Computed values

TaVN2 (space group P-6m2), keeping the TaNbN2 lattice; PBE; theoretical energy gap: 0.00 eV
Sr4Te3O (space group Pm-3m); PBE; average volume per atom: 34.4 A^3/atom
HfZr2CN2 (space group P-3m1), on the lattice of HfNb2CN2; PBEsol; density of states within about 0.2 eV of the Fermi energy: 0.264 states/eV per atom; polarization-averaged intraband plasma energy: 7.447 eV; ωp (basal plane): 7.585 eV; c-axis Drude plasma frequency: 7.161 eV; ρ × λ (directional average): 8.473 10⁻¹⁶ Ω m²; basal-plane ρλ: 8.184 10⁻¹⁶ Ω m²
wurtzite carborundum, +3% (0001) biaxial strain; GW (G0W0@PBE); theoretical energy gap: 3.20 eV; vs observed: unstrained SiC (2H, P63mc): band gap = 3.3 eV
Al3P2Sb (space group I-4m2), +1.6% equibiaxial strain in (001), other strain components zero; GLLB-SC; electron band mass: 0.37 m_0
CaPd2Si2 (space group I4/mmm); PBEsol; phonon-limited basal-plane resistivity at room temperature: 20.73 uOhm cm; phonon contribution to the c-axis resistivity at room temperature: 15.53 uOhm cm; electron-phonon coupling parameter: 0.435; electron mean free path at room temperature: 6.689 nm
antifluorite dipotassium monosulfide; PBEsol+D3(BJ); average volume per atom: 31.0 A^3/atom; vs observed: volume = 33.65 Å³/atom (diffraction)
NaBiSe2 (space group R-3m), keeping the NaInSe2 lattice; PBE; theoretical energy gap: 1.29 eV